## orthorhombic Nb2WSnSe8 (niobium tungsten tin selenide) (Imm2)
PBE+D3(BJ) results
volume: 22 Å³/atom

## tetragonal FLiOPb (P4/nmm)
SevenNet-l3i5 (machine-learned potential) results
volume: 13 Å³/atom

## cubic PbZrO3 (Pm-3m)
r2SCAN meta-GGA results
volume: 14 Å³/atom
expt.: PbZrO3 (Pbam): volume 14.27 Å³/atom (100 K, diffraction)

## Cu3Au-type Cu3Pd
DFT (PBE) results
volume: 13 Å³/atom
expt.: volume 12.56 Å³/atom (diffraction)

## MnVO4 (Cmmm), -1% biaxial strain in the (001) plane
PET-OMat-S (machine-learned potential) results
volume: 10 Å³/atom

## monoclinic ordered W0.5Mo0.5N (Cc)
MACE-MPA-0 (machine-learned potential) results
remark: doubtful
volume: 10 Å³/atom

## rock-salt CHf (Fm-3m), -2% uniaxial strain along [001]
DFT (PBE) results
volume: 12 Å³/atom

## TaMo3N4 (R-3m)
r²SCAN+rVV10 results
volume: 10 Å³/atom

## tetragonal WReO6 (tungsten rhenium oxide) (P4/mmm)
DFT (PBE) results
volume: 14 Å³/atom

## monoclinic CSi11 (Pm), -1% biaxial strain in the (001) plane
Tersoff (force field) results
volume: 18 Å³/atom

## trigonal ReSeTe3W (P3m1)
PBE+D3(BJ) results
volume: 23 Å³/atom

## monoclinic TaNbO5 (tantalum niobium oxide) (C2/m)
SevenNet-l3i5+D3(BJ) (machine-learned potential) results
volume: 14 Å³/atom

## hexagonal Pd-Ag-Cu-In compound Pd3AgCuIn (P-6m2), at 2.5 GPa
DFT (PBEsol) results
volume: 15 Å³/atom

## wurtzite InSb, +2% biaxial strain in the (0001) plane
DFT-LDA results
volume: 35 Å³/atom
expt.: unstrained InSb (F-43m): volume 33.98 Å³/atom (diffraction)

## rhombohedral As6Ga3In4P (R3m), -1.5% uniaxial strain along [0001]
DFT (PBE) results
volume: 26 Å³/atom

## LuTaO4 (P-4m2)
DFT (PBE) results
volume: 11 Å³/atom
expt.: LuTaO4 (P2/c): volume 11.92 Å³/atom (diffraction)

## cubic Ag2O, +1.6% biaxial strain in the (001) plane
MACE-MPA-0+D3(BJ) (machine-learned potential) results
volume: 18 Å³/atom
expt.: unstrained Ag2O (Pn-3m): volume 17.50 Å³/atom (diffraction)

## monoclinic B2NP (Cm), -0.75% biaxial strain in the (001) plane
DFT (PBEsol) results
volume: 8 Å³/atom

## CrB-type GaNd, +1% biaxial strain in the (010) plane
DFT (PBE) results
volume: 27 Å³/atom
expt.: unstrained GaNd (Cmcm): volume 26.04 Å³/atom (diffraction)

## tetragonal MgLa2Ge2 (magnesium lanthanum germanide) (P4/mbm)
DFT (PBEsol) results
volume: 25 Å³/atom

## hexagonal Ge2Ru6Si (P-6), -0.5% biaxial strain in the (0001) plane
DFT (PBEsol) results
volume: 14 Å³/atom

## 1T-Te2Ti (P-3m1)
DFT-LDA results
volume: 25 Å³/atom
expt.: volume 26.76 Å³/atom (diffraction)

## trigonal ordered Hg0.5Mg0.5S (P3m1), -2% uniaxial strain along [0001]
SevenNet-l3i5 (machine-learned potential) results
volume: 25 Å³/atom

## tetragonal ordered Ni3Ga0.5Al0.5 (P4/mmm), -2% biaxial strain in the (001) plane
PET-OMat-S (machine-learned potential) results
volume: 11 Å³/atom

## t-HfO2, at 9 GPa
DFT (PBEsol) results
volume: 10 Å³/atom
expt.: HfO2 (P21/c) at ambient pressure: volume 11.53 Å³/atom (diffraction)

## phenacite-type Ge3N4
DFT-LDA results
volume: 12 Å³/atom

## tetragonal Ge6N11Y3 (P4bm)
PET-OMAD-S (machine-learned potential) results
volume: 13 Å³/atom

## Ta3AlC2 (P63/mmc)
r2SCAN meta-GGA results
volume: 13 Å³/atom
expt.: volume 13.32 Å³/atom (293 K, diffraction)

## Ba2LuCr3O8 (P4/mmm)
PBE+U results
volume: 13 Å³/atom

## monoclinic KFeSe2 (potassium iron selenide) (C2/c), +1.5% biaxial strain in the (001) plane
PET-OMat-S (machine-learned potential) results
remark: not the ground state
volume: 29 Å³/atom

## monoclinic GeIr3PdSi3 (Pm)
revPBE results
volume: 15 Å³/atom

## AlB2-type B2Y
DFT (PBE) results
volume: 12 Å³/atom
expt.: volume 11.98 Å³/atom (diffraction)